At the PBEsol level, BaCaSn3O8 in Cm (remark: without LO-TO splitting) shows a highest optical phonon frequency at Γ of 609 1/cm.
According to PET-OMAD-S (machine-learned potential), Mg₂Hg₂SSe₃ in P3m1, no. 156 (biaxial ε∥ = -1%, (10-10) plane) (remark: without LO-TO splitting) has a highest optical phonon frequency at Γ of 340 1/cm.
Measurements on unstrained InSb (zincblende, F-43m) find a highest zone-centre phonon of 179.6 cm⁻¹ (300 K, polarized micro-Raman). At the PBEsol level, wurtzite InSb in P6₃mc, no. 186 (ε_[0001] = -0.75%, uniaxial) (remark: without LO-TO splitting) shows a highest optical phonon frequency at Γ of 175 1/cm.
According to r2SCAN, ZnAlSbTe in R3m, no. 160 (remark: without LO-TO splitting) has a highest optical phonon frequency at Γ of 320 1/cm.